Formula	Space group	Case	Method	Volume per atom [Å^3/atom]	observed
zinc-blende boron phosphide	-	-	GFN1-xTB (tight binding)	12	volume 11.68 Å³/atom (diffraction)
Si₆GeSn₅	P3m1	-1% biaxial strain in the (0001) plane	GFN1-xTB (tight binding)	26	-